DFT (r2SCAN) run on La16OsO16Se3S8 (Cm) finished: volume = 21 Å³/atom
DFT (r2SCAN) run on La2Cu4Ge3As (P4mm) finished: volume = 18 Å³/atom
DFT (r2SCAN) run on Fe2Ni3 (C2/m) finished: volume = 11 Å³/atom
DFT (r2SCAN) run on Ti2TaGe2 (P4/mbm) finished: volume = 16 Å³/atom
DFT (r2SCAN) run on ScZnGa2 (P4/mmm) finished: volume = 16 Å³/atom
DFT (r2SCAN) run on Hf3PbC2 (P6_3/mmc) finished: volume = 16 Å³/atom
DFT (r2SCAN) run on CeSiO (Cmcm) finished: volume = 18 Å³/atom
r²SCAN+D4 run on Tb4P3 (R-3m) finished: volume = 25 Å³/atom
HSEsol run on Cu2HgSnTe2Se2 (C2) finished: volume = 27 Å³/atom
DFT (r2SCAN) run on Zr2Fe3Si (P6_3/mmc) finished: volume = 15 Å³/atom
DFT (r2SCAN) run on BaAl4S7 (Pmn2_1) finished: volume = 23 Å³/atom; vs observed: volume 22.61 Å³/atom (293 K, diffraction)
DFT (r2SCAN) run on NbFeP (Pnma) finished: volume = 13 Å³/atom
DFT (r2SCAN) run on Mn6Fe7 (C2/m) finished: volume = 12 Å³/atom
r²SCAN+U run on Zn16TiW7O32 (P1), treated as non-magnetic finished: volume = 13 Å³/atom
DFT (r2SCAN) run on YZr2N3 (Immm) finished: volume = 13 Å³/atom
DFT (r2SCAN) run on chalcopyrite CuGaTe2 (I-42d) finished: volume = 27 Å³/atom